DFT results

Formula  Symmetry  Method  Bulk modulus [GPa]  lab value
Mg4 Pd1 Pt1  I422, No. 97  r2SCAN  72  -
Cs2 F6 Li1 Tl1  Fm3̄m, No. 225  r2SCAN  40  -
B6 Rh12 Sr1  R3̄m, No. 166  r2SCAN  223  -
Ga1 Mn1 Zn2  P4/mmm, No. 123  r2SCAN  91  -
hexagonal Fe₂P  -  r2SCAN  226  bulk modulus = 165 GPa (powder)
beta-ThSi₂  -  r2SCAN  114  -
chalcopyrite ZnSiAs₂  -  r2SCAN+rVV10  80  -
Cs1 O8 P2 Ta1  P3̄, No. 147  r2SCAN+rVV10  25  -
Cl3 Rb1 Sr1  R3̄, No. 148  r2SCAN+rVV10  18  -
As4 Eu3 Pd3 Zn1  Pmmm, No. 47  r2SCAN  83  -
Ag1 Ir1 O8 S2  C2/m, No. 12  r2SCAN+rVV10  65  -
Nb1 Te4 Zr4  I4/m, No. 87  r2SCAN+rVV10  74  -
Hf1 O4 V1  P2/c, No. 13  r2SCAN+U  245  -
Mg3 Tl1 Y4  R3̄m, No. 166  r2SCAN  49  -
CdIn2GeN4  I-42m  r2SCAN+rVV10  154  -
Ag1 Ga1 Mg2 Se4  I4̄2m, No. 121  r2SCAN+rVV10  55  -